Computed values

compound; symmetry; case; functional; remark; CBM effective mass [m_0]; measured
Ge6Mg5O24Zn7; P1; -; DFT-PBEsol; -; 0.33; -
AgBO2; C2/c; -; rev-vdW-DF2; -; 0.70; -
O6Pd2Zr; P-31m; -; r2SCAN-L; -; 0.86; -
Al2Br2I4Sn; P1; -; r2SCAN+D3(BJ); doubtful; 1.38; -
bismuth oxyselenide (Bi2O2Se); C2/c; -; DFT-PBEsol; -; 0.27; Bi2O2Se (body-centred tetragonal, I4/mmm): electron mass = 0.14 m_e (single crystal, in the basal plane, 10 K, ARPES)
Hf4ZrS4Se6; Cm; -; HISS; doubtful; 0.68; -
F6Ge2Pb; C2/m; -; r2SCAN+rVV10; -; 0.76; -
ordered PtS1.5Se0.5; C2/m; two-dimensional crystal, 2-layer stack; rev-vdW-DF2; -; 0.49; -
Ba4Bi2S; I4/mmm; -; DFT-PBEsol; -; 0.08; -
ordered As2Te0.5S2.5; Cm; -; rev-vdW-DF2; doubtful; 0.34; -
Mg2O4Zr; C2/m; -; optB86b-vdW; -; 0.77; -
barium hafnium sulfide (BaHfS3); Cmcm; -; MVS; -; 0.51; -
Ga2BN3; Amm2; -; hybrid DFT (HSE06); -; 0.44; -
BrClI2Zr2; P1; -; vdW-DF3-opt1; doubtful; 0.76; -
strontium magnesium pyrophosphate (SrMgP2O7); C2; -; HLE16; -; 0.61; -
BeMgSe2; Cm; -; HISS; doubtful; 0.41; -